DFT results

Within r2SCAN meta-GGA, V9Cr3B8 in P2/m is found to have an average volume per atom of 9.5 Å^3/atom.

monoclinic Ac2NSeBr in C2/m was studied in r2SCAN+rVV10, where its average volume per atom equals 29.6 Å^3/atom.

monoclinic C12H12N4 in C2/c was studied in r2SCAN+rVV10, where its average volume per atom equals 8.8 Å^3/atom.

Sr6ZnIn5 in Cmmm was studied in r2SCAN meta-GGA, where its average volume per atom equals 32.8 Å^3/atom.

tetragonal MgW4O12 in P-42m was studied in r2SCAN+U, where its average volume per atom equals 12.6 Å^3/atom.

Sr2Ni3ZnAs4 in P-4m2 was studied in r2SCAN meta-GGA, where its average volume per atom equals 17.8 Å^3/atom.

Within r2SCAN+rVV10, monoclinic C2H12Br4HgN6 in C2/c is found to have an average volume per atom of 13.3 Å^3/atom. When it is measured, the volume is 13.91 Å³/atom (298 K, diffraction).

Within r2SCAN meta-GGA, tetragonal CaRuPdSi2 in I-4m2 is found to have an average volume per atom of 16.9 Å^3/atom.

Within r2SCAN+rVV10, tetragonal Sr2SnBi4 in I4/mmm is found to have an average volume per atom of 33.9 Å^3/atom.

Within r2SCAN+rVV10, tetragonal Sr2YPd3Sb4 in P-4m2 is found to have an average volume per atom of 25.1 Å^3/atom.

orthorhombic MnSn3 in Cmce was studied in r2SCAN meta-GGA, where its average volume per atom equals 24.1 Å^3/atom.

Within r2SCAN+rVV10, monoclinic HgNO2 (mercurous nitrite) in P21/c is found to have an average volume per atom of 16.1 Å^3/atom.

TaCo4Pd in F-43m was studied in r2SCAN meta-GGA, where its average volume per atom equals 12.5 Å^3/atom.

cubic LiMoRuGa in F-43m was studied in r2SCAN meta-GGA, where its average volume per atom equals 13.5 Å^3/atom.

Rh3PdGe2 in Pmc21 was studied in r2SCAN meta-GGA, where its average volume per atom equals 14.2 Å^3/atom.

Within r2SCAN meta-GGA, La6CoIn2Ga in R-3 is found to have an average volume per atom of 29.3 Å^3/atom.

Within r2SCAN meta-GGA, Bi2CdTcO6 in R3 is found to have an average volume per atom of 14.0 Å^3/atom.

Within r2SCAN meta-GGA, tetragonal PdPtSn4 in P4/mmm is found to have an average volume per atom of 22.6 Å^3/atom.

Within r2SCAN meta-GGA, monoclinic Y3Au3Ga8 in C2/m is found to have an average volume per atom of 19.0 Å^3/atom.

orthorhombic BaPaS3 in Pnma was studied in r2SCAN+rVV10, where its average volume per atom equals 28.6 Å^3/atom.

monoclinic KGdSiTe4 in P21 was studied in r2SCAN+rVV10, where its average volume per atom equals 34.4 Å^3/atom.

trigonal Y2ScS3 in P-3m1 was studied in r2SCAN meta-GGA, where its average volume per atom equals 19.9 Å^3/atom.

Within r2SCAN meta-GGA, orthorhombic NiAsP in Pmn21 is found to have an average volume per atom of 15.0 Å^3/atom.

Within r2SCAN meta-GGA, tetragonal TaZn2In in P4/mmm is found to have an average volume per atom of 16.5 Å^3/atom.

Within r2SCAN meta-GGA, hexagonal NbCoAl in P-62m is found to have an average volume per atom of 14.3 Å^3/atom.

orthorhombic NiZnGa in Pmmm was studied in r2SCAN meta-GGA, where its average volume per atom equals 14.8 Å^3/atom.

rhombohedral K4Ce3HfSe8 in R-3m was studied in r2SCAN+rVV10, where its average volume per atom equals 29.5 Å^3/atom.

Hf6MnRu5 in Immm was studied in r2SCAN meta-GGA, where its average volume per atom equals 16.6 Å^3/atom.

Within r2SCAN meta-GGA, Ti3NiRhIrGa3 in P-6 is found to have an average volume per atom of 14.5 Å^3/atom.

tetragonal CuIn5 in I4/mcm was studied in r2SCAN meta-GGA, where its average volume per atom equals 23.3 Å^3/atom.

tetragonal WPt6Cu in P4/mmm was studied in r2SCAN meta-GGA, where its average volume per atom equals 14.8 Å^3/atom.

Within r2SCAN meta-GGA, orthorhombic ZrAu4 in Pnma is found to have an average volume per atom of 18.1 Å^3/atom.